Computed values

tetragonal Co-Pd-Ni compound Co₄Pd₄Ni (space group #139) by MACE-MPA-0 (machine-learned potential) => enthalpy of formation 0.0 eV/atom
Ti3GaN (space group Cmcm) by hybrid DFT (HSE06) => enthalpy of formation -1.2 eV/atom
rhombohedral U-Co compound UCo₃ (space group #166) by DFT (LDA) => average volume per atom 12 Å³/atom
hexagonal Nb₂GaSi (niobium gallium silicide) (space group #194) by DFT (PBEsol) => average volume per atom 17 Å³/atom
tetragonal Zr₆C₂O (space group #136), on the lattice of Ti6C2O by hybrid DFT (HSE06) => calculated band-gap energy 0.0 eV
KTaO2 (space group R3m) by DFT (LDA) (remark: without LO-TO splitting) => maximum zone-center phonon frequency (no LO-TO splitting) 638 cm^-1
trigonal HfWSi₂C₄ (space group #156), P3m1 order with 30% unlike pairs by WC => electronic DOS in a window of about ±0.4 eV centered on the Fermi energy 0.320 states/eV per atom
tetragonal Fr₂AsOF₅ (space group #107) by r2SCAN+D4 => wavenumber of the lowest-lying optical phonon at the Brillouin zone centre (negative if imaginary) 47.88 cm^-1, direction-averaged optical dielectric constant 2.189, directionally averaged long-wavelength refractive index 1.480, birefringence (ne − no) 0.002
monoclinic GeWS₂Se₂ (space group #12) by DFT (LDA) (remark: doubtful: it includes the strain energy of another functional's geometry) => enthalpy of formation -0.4 eV/atom
rhombohedral BaBi₂Sc₂O₇ (barium bismuth scandium oxide) (space group #155) by DFT (PBEsol) => average volume per atom 20 Å³/atom
rhombohedral La₅SeP₄ (space group #166) by PET-MAD-S 1.6 (machine-learned potential) => bulk modulus B 68 GPa
monoclinic Mg₃SnSi₂O₈ (space group #12) by evGW0@PBEsol => calculated lowest direct band-gap energy E_dir 4.330 eV
tetragonal Ca-Mg-Ag-Ga compound Ca₂MgAg₄Ga₃ (space group #115) by DFT (LDA) (remark: doubtful: it includes the strain energy of another functional's geometry) => enthalpy of formation -0.3 eV/atom
rhombohedral LaLuO₃ (lanthanum lutetium oxide) (space group #167) by MACE-MPA-0 (machine-learned potential) => enthalpy of formation -3.7 eV/atom
tetragonal Ag₆CdGe (silver cadmium germanide) (space group #123) by DFT (r2SCAN) => D_calc 9.809 g/cc, average nearest-neighbor distance ⟨dNN⟩ 2.903 angstrom, lattice constant a 4.125 angstrom, unit-cell edge length c 8.280 angstrom, average nearest-neighbor distance at the 12-coordinate Ge site 2.905 angstrom
tetragonal Rh₄Zn₃Sb (rhodium zinc antimonide) (space group #139) by r2SCAN+SOC => calculated band-gap energy 0.0 eV
orthorhombic Sc₄SbTe₃ (space group #25) by DFT (PBEsol) (remark: without LO-TO splitting) => maximum zone-center phonon frequency (no LO-TO splitting) 239 cm^-1
orthorhombic Au-Cu compound Au₃Cu (space group #59) by DFT (r2SCAN) => average volume per atom 16 Å³/atom [observed: Au3Cu (Pm-3m): volume = 17.07 Å³/atom (diffraction)]
NiGa3 (space group P42/mnm) by DFT (PBEsol) => average volume per atom 16 Å³/atom
Ru3RhCo6 (space group P3m1), +3% uniaxial strain along [1-100] by DFT (r2SCAN) (remark: doubtful) => average volume per atom 12 Å³/atom
trigonal Au-Pd-Sn compound AuPd₅Sn₆ (space group #164) by DFT (PBEsol) => calculated band-gap energy 0.0 eV
rocksalt TlCl (space group #225), +1% biaxial strain in the (110) plane by PET-OMat-S (machine-learned potential) => wavenumber of the lowest-lying optical phonon at the Brillouin zone centre (negative if imaginary) 52.86 cm^-1
orthorhombic ordered Mg₃Si₀.₅Ge₁.₅ (space group #38) by WC => electronic DOS in a window of about ±0.4 eV centered on the Fermi energy 0.298 states/eV per atom
trigonal Ir-Co-Ni compound IrCo₅Ni₄ (space group #156) by r2SCAN-L => net magnetization 1.1 μ_B/atom